Calculations on InPtBa2O6 (space group Fm-3m, cubic) with HSE06 yield a density of states within about 0.4 eV of the Fermi level of 0.528 states/eV per atom.
With PBEsol+DMFT, we obtain for NbBaP2O8 (space group C2/m, monoclinic) a largest lasting moment of a d shell in the paramagnet of 0.935 μB and a largest instantaneous moment of a d shell of 1.488 μB.
With HSE06, we obtain for Co substituting for Cu in orthorhombic CuGeO3 (space group Pmma) (1 in 6) (remark: not the ground state) a theoretical widest gap near the Fermi level of 2.917 eV, a theoretical gap between filled and empty levels of 2.917 eV, a net spin moment of the cell of 8 μB and a largest spin moment on one atom of 2.662 μB. In experiments on undoped CuGeO3 (orthorhombic chain germanate, Pmma), the band gap is 3.5 eV (optical absorption).
With HSE06, we obtain for a (1 1 0)-oriented HfGe2 surface (space group Cmcm, orthorhombic) (14.7 Å thick layer) (remark: doubtful: it includes the strain energy of another functional's geometry) a surface energy of 1.60 J/m².
With MACE-MPA-0 (machine-learned potential), we obtain for neutral manganese on the palladium site (Mn_Pd) (next to 2 Fe, 2 Mn, 6 Ni and 2 Pd) in Ni6Pd3FeMn2 (space group Amm2, orthorhombic) (24-atom host supercell, chemical potentials taken from the elemental phases) a defect formation energy of 0.38 eV.
Calculations on Ni7Pt4Ir (space group P-3m1, trigonal) with r2SCAN yield a density of states within about 0.4 eV of the Fermi level of 0.960 states/eV per atom, a spin polarisation near the Fermi level of -50.49 % and a largest spin moment on one atom of 0.945 μB.
Calculations on a zinc-for-silver substitution (Zn_Ag) in CuAgHf2 (space group P4mm, tetragonal) (1 in every 8 substituted) with optB88-vdW (remark: doubtful: it includes the strain energy of another functional's geometry) yield a substitution energy of -0.08 eV.
With HSE03, we obtain for a lead-for-cadmium substitution (Pb_Cd) in zinc-blende CdSe (1 in every 16 substituted) a theoretical widest gap near the Fermi level of 1.111 eV and a theoretical gap between filled and empty levels of 1.111 eV. When undoped CdSe (zinc blende, F-43m) is measured, the band gap is 1.71 eV.
With PBEsol, we obtain for a (0 1 0)-oriented Ge2Bi2Se5 surface (space group Cm, monoclinic) (11.5 Å thick layer) a surface energy of 0.22 J/m².
With LDA, we obtain for Hf2FeCu (space group P4/mmm) (remark: doubtful: it includes the strain energy of another functional's geometry) an energy of formation of -0.27 eV per atom.
With AM05, we obtain for Co substituting for Ca in cubic CaSiO3 perovskite (space group Pm-3m) (25% Co) (remark: doubtful: the cell's symmetry or starting geometry may have kept it from a lower structure) a largest spin moment on one atom of 2.611 μB.
With LDA, we obtain for Ni2PdCoSi4 (space group Pm, monoclinic) (remark: doubtful: it includes the strain energy of another functional's geometry) an energy of formation of -0.61 eV per atom.
With HSE06, we obtain for a (1 1 0)-oriented SrO2 surface (space group Immm, orthorhombic) (9.1 Å thick layer) a surface energy of 0.44 J/m².
With HSE06, we obtain for a neutral rubidium monovacancy (V_Rb) (9-fold site) in PdRb2SSe (space group Cmc2_1, orthorhombic) (simulation box of 30 atoms) (remark: doubtful) a net spin moment of the cell of 1 μB.
Calculations on Hf2MoPt (space group Fm-3m) with PBEsol yield a density of states within about 0.4 eV of the Fermi level of 0.412 states/eV per atom.
Calculations on a copper-for-silicon substitution (Cu_Si) in orthorhombic BeSiN2 (1 in every 8 substituted) with PBEsol yield a net spin moment of the cell of 3 μB and a largest spin moment on one atom of 0.798 μB.